Simulation summary

DFT (r2SCAN) gives CsCaN3O6 (R3) a length of lattice vector a of 7.814 Å and a c-axis lattice parameter of 9.597 Å.

hybrid DFT (HSE06) gives the Ti(Cr) defect in CrVMoO7 (P-1) (sublattice concentration 1/4) a length of lattice vector a of 5.536 Å, a b of 6.672 Å, a c-axis lattice parameter of 7.859 Å, a mean dopant–neighbour distance over the 6 closest atoms of 1.964 Å and a per-atom volume change ΔV/V0 of 1.153 %.

DFT (r2SCAN) gives N substituting for O in NiTeO (P4/nmm) (25% N) a length of lattice vector a of 3.709 Å, a c-axis lattice parameter of 7.761 Å, a mean dopant–neighbour distance over the 4 closest atoms of 1.854 Å and a per-atom volume change ΔV/V0 of -0.539 %.

DFT (r2SCAN) gives the Sb(S) defect (site 3 of 3) in Hg5ZnS3Se3 (P3m1) (sublattice concentration 1/9) a length of lattice vector a of 4.221 Å, a c-axis lattice parameter of 21.05 Å, a mean dopant–neighbour distance over the 4 closest atoms of 2.667 Å and a per-atom volume change ΔV/V0 of 1.671 %.

DFT (r2SCAN) gives Ti15Te10Br2 (Cm) (two solute atoms near each other) a length of lattice vector a of 14.31 Å, a b of 11.13 Å, a c-axis lattice parameter of 10.05 Å and a shortest Br–Br distance of 3.656 Å.

DFT (PBEsol) predicts that the Ba(La) defect in La2YLuO6 (P2_1/c) (sublattice concentration 1/8) has a length of lattice vector a of 5.842 Å, a b of 6.015 Å, a c-axis lattice parameter of 10.23 Å, a mean dopant–neighbour distance over the 6 closest atoms of 2.744 Å and a per-atom volume change ΔV/V0 of 0.880 %.

DFT (PBEsol) gives the Te(Se) defect in MgAl2Se4 (I-42m) (sublattice concentration 1/20) a length of lattice vector a of 5.455 Å, a c-axis lattice parameter of 11.78 Å, a mean dopant–neighbour distance over the 3 closest atoms of 2.653 Å and a per-atom volume change ΔV/V0 of 1.351 %.

DFT (r2SCAN) gives PtAuBi2 (R-3m) a length of lattice vector a of 4.045 Å and a c-axis lattice parameter of 20.77 Å.

DFT (r2SCAN) predicts that the Ni(Rh) defect in RhCo3Al4 (P4/mmm) (sublattice concentration 1/4) (remark: doubtful) has a length of lattice vector a of 2.878 Å, a c-axis lattice parameter of 11.35 Å, a mean dopant–neighbour distance over the 14 closest atoms of 2.685 Å and a per-atom volume change ΔV/V0 of -0.050 %.

DFT (r2SCAN) predicts that EuGe2-type BaSi2 has a length of lattice vector a of 4.057 Å and a c-axis lattice parameter of 5.369 Å. In experiments on it, a = 4.061, c = 5.293 Å (polycrystal, powder XRD).

DFT (r2SCAN) gives the P(Te) defect in Zr5Te4 (I4/m) (sublattice concentration 1/12) a length of lattice vector a of 10.83 Å, a c-axis lattice parameter of 3.866 Å, a mean dopant–neighbour distance over the 6 closest atoms of 2.711 Å and a per-atom volume change ΔV/V0 of -0.990 %.

DFT (r2SCAN) predicts that the Co(Ge) defect in monoclinic In2Ge2O7 (sublattice concentration 1/8) has a length of lattice vector a of 6.655 Å, a b of 8.860 Å, a c-axis lattice parameter of 4.958 Å, a mean dopant–neighbour distance over the 4 closest atoms of 1.778 Å and a per-atom volume change ΔV/V0 of 0.076 %.

DFT (r2SCAN) predicts that the In(Ti) defect in B11 TiAg (P4/nmm) (sublattice concentration 1/16) has a length of lattice vector a of 2.897 Å, a c-axis lattice parameter of 8.223 Å, a mean dopant–neighbour distance over the 12 closest atoms of 2.902 Å and a per-atom volume change ΔV/V0 of 0.712 %.

DFT (r2SCAN) predicts that the Ta(As) defect in Ag3AsO4 (P-43n) (sublattice concentration 1/4) has a length of lattice vector a of 6.165 Å, a mean dopant–neighbour distance over the 4 closest atoms of 1.863 Å and a per-atom volume change ΔV/V0 of 1.232 %.

DFT (r2SCAN) gives the Si(In) defect (site 2 of 3) in Ag3CuIn4Te8 (P-4) (sublattice concentration 1/8) a length of lattice vector a of 6.420 Å, a c-axis lattice parameter of 12.74 Å, a mean dopant–neighbour distance over the 4 closest atoms of 2.679 Å and a per-atom volume change ΔV/V0 of -0.876 %.

DFT (r2SCAN) predicts that the Mo(Ti) defect (site 3 of 3) in MgTi5N6 (C2/m) (sublattice concentration 1/15) has a length of lattice vector a of 5.186 Å, a b of 8.987 Å, a c-axis lattice parameter of 5.200 Å, a mean dopant–neighbour distance over the 6 closest atoms of 2.171 Å and a per-atom volume change ΔV/V0 of 0.269 %.

DFT (r2SCAN) gives Ta2NbCN2 (Cm) a length of lattice vector a of 7.712 Å, a b of 2.980 Å and a c-axis lattice parameter of 11.79 Å.

DFT (r2SCAN) gives the Ag(Au) defect (4-fold site) in La2IrAu3Al4 (C222) (sublattice concentration 1/9) a length of lattice vector a of 6.217 Å, a b of 6.239 Å, a c-axis lattice parameter of 10.44 Å, a mean dopant–neighbour distance over the 4 closest atoms of 2.557 Å and a per-atom volume change ΔV/V0 of 0.189 %.

DFT (r2SCAN) predicts that Sc3PtGa5 (P-62m) has a length of lattice vector a of 6.646 Å, a c-axis lattice parameter of 4.094 Å, a density of 7.196 g/cc, a ⟨dNN⟩ of 2.640 Å and a shortest interatomic distance d_min of 2.551 Å.

DFT (r2SCAN) gives P substituting for S (site 1 of 2) in a sheet of Mo2S2SeTe (1 in 12) a length of lattice vector a of 3.319 Å, a b of 5.711 Å, a separation of the outermost nuclei along the surface normal of 3.521 Å, a mean dopant–neighbour distance over the 3 closest atoms of 2.414 Å and a change in the in-plane area per atom of 0.392 %.

DFT (PBEsol) gives the Ni(Co) defect in TiCo (Pm-3m) (sublattice concentration 1/16) a length of lattice vector a of 2.942 Å, a mean dopant–neighbour distance over the 8 closest atoms of 2.550 Å and a per-atom volume change ΔV/V0 of 0.157 %.

DFT (PBEsol) predicts that Fe2Co3Pd3 (P-1) has a length of lattice vector a of 2.674 Å, a b of 4.378 Å, a c-axis lattice parameter of 8.628 Å, a density of 10.16 g/cc, a ⟨dNN⟩ of 2.478 Å and an average nearest-neighbor distance around Pd (CN = 12) of 2.643 Å.

DFT (r2SCAN) predicts that Ga substituting for Ge (next to 1 Ge and 3 Sn) in Sn5Ge4Si3 (P3m1) (1 in 12) has a length of lattice vector a of 4.203 Å, a c-axis lattice parameter of 21.07 Å, a mean dopant–neighbour distance over the 4 closest atoms of 2.554 Å and a per-atom volume change ΔV/V0 of -0.483 %.

DFT (r2SCAN) predicts that C substituting for N (site 2 of 8) in Hf3Zr4TiN8 (P3m1) (4.17% C) has a length of lattice vector a of 3.146 Å, a c-axis lattice parameter of 21.70 Å, a mean dopant–neighbour distance over the 6 closest atoms of 2.269 Å and a per-atom volume change ΔV/V0 of 0.331 %.

DFT (r2SCAN) predicts that LaRh2Zn5 (Immm) has a length of lattice vector a of 4.011 Å, a b of 7.482 Å and a c-axis lattice parameter of 9.276 Å.

DFT (r2SCAN) gives the N(C) defect in Ti3AlC (Cmcm) (sublattice concentration 1/6) a length of lattice vector a of 3.102 Å, a b of 10.81 Å, a c-axis lattice parameter of 8.507 Å, a mean dopant–neighbour distance over the 6 closest atoms of 2.097 Å and a per-atom volume change ΔV/V0 of -0.656 %.

hybrid DFT (HSE06) predicts that the Nb(Ta) defect in KNaLaTaO5 (P4/nmm) (sublattice concentration 1/4) has a length of lattice vector a of 5.798 Å, a c-axis lattice parameter of 8.318 Å, a mean dopant–neighbour distance over the 5 closest atoms of 1.925 Å and a per-atom volume change ΔV/V0 of -0.118 %.

hybrid DFT (HSE06) gives Na4TlI5 (Immm) a length of lattice vector a of 4.640 Å, a b of 6.717 Å and a c-axis lattice parameter of 23.50 Å.

DFT (PBEsol) predicts that AgGa2AsS2 (F222) has a length of lattice vector a of 5.472 Å, a b of 5.470 Å, a c-axis lattice parameter of 17.34 Å, a density of 4.945 g/cc, a ⟨dNN⟩ of 2.376 Å and an average nearest-neighbor distance around S (CN = 4) of 2.418 Å.

DFT (r2SCAN) gives Nb3V8Al (P3m1) a length of lattice vector a of 5.014 Å and a c-axis lattice parameter of 8.183 Å.

DFT (r2SCAN) predicts that the Se(S) defect in Y2CuS2Te2O14 (P-1) (sublattice concentration 1/6) has a length of lattice vector a of 5.170 Å, a b of 7.868 Å, a c-axis lattice parameter of 8.166 Å, a mean dopant–neighbour distance over the 4 closest atoms of 1.642 Å and a per-atom volume change ΔV/V0 of 0.735 %.

DFT (r2SCAN) predicts that Zr4GaGeC2 (P-6m2) has a length of lattice vector a of 3.341 Å and a c-axis lattice parameter of 13.88 Å.